Computed values

Within DFT (PBEsol), RuCu$_{3}$Al$_{2}$ (Cmmm) (remark: without LO-TO splitting) is found to have a top zone-centre optical mode of 347 cm^-1.
Within HISS, 4H-Ag (-1.2% uniaxial strain along [11-20]) (remark: without LO-TO splitting) is found to have a top zone-centre optical mode of 152 cm^-1.
Within r2SCAN meta-GGA, NiMoO$_{3}$ (R-3) (+1% biaxial strain in the (0001) plane) (remark: without LO-TO splitting) is found to have a top zone-centre optical mode of 656 cm^-1.
Within DFT (PBEsol), KInO$_{2}$ (P6$_{3}$/mmc) (remark: without LO-TO splitting) is found to have a top zone-centre optical mode of 495 cm^-1.
BaSe$_{2}$S (P-42$_{1}$m) (-3% uniaxial strain along [100], other dimensions held) was studied in r2SCAN meta-GGA (remark: without LO-TO splitting), where its top zone-centre optical mode equals 370 cm^-1.
Within DFT (PBEsol), Pb$_{2}$Zn$_{2}$Se$_{3}$Te (R3m) (on the lattice of Cd2Zn2Se3Te) (remark: without LO-TO splitting) is found to have a top zone-centre optical mode of 256 cm^-1.
ScSn$_{2}$TaO$_{6}$ (Amm2) was studied in DFT (PBEsol) (remark: without LO-TO splitting), where its top zone-centre optical mode equals 737 cm^-1.
B$_{2}$NP (R3m) was studied in PET-OMat-S (machine-learned potential) (remark: without LO-TO splitting), where its top zone-centre optical mode equals 1062 cm^-1.
Measurements on MgO (rocksalt, Fm-3m) find a highest zone-centre phonon of 396 cm⁻¹ (single crystal, 300 K, infrared spectroscopic ellipsometry). MgO (P4$_{2}$/mnm) was studied in DFT (PBEsol) (remark: without LO-TO splitting), where its top zone-centre optical mode equals 603 cm^-1.
Within DFT (PBEsol), CrMn$_{2}$Si (Fm-3m) (remark: without LO-TO splitting) is found to have a top zone-centre optical mode of 383 cm^-1.
Within DFT (PBEsol), BaLaAuO$_{4}$ (I4mm) (on the lattice of BaLaCuO4) (remark: without LO-TO splitting) is found to have a top zone-centre optical mode of 832 cm^-1.
Within DFT (PBEsol), HfAgZn (P4/nmm) (remark: without LO-TO splitting) is found to have a top zone-centre optical mode of 175 cm^-1.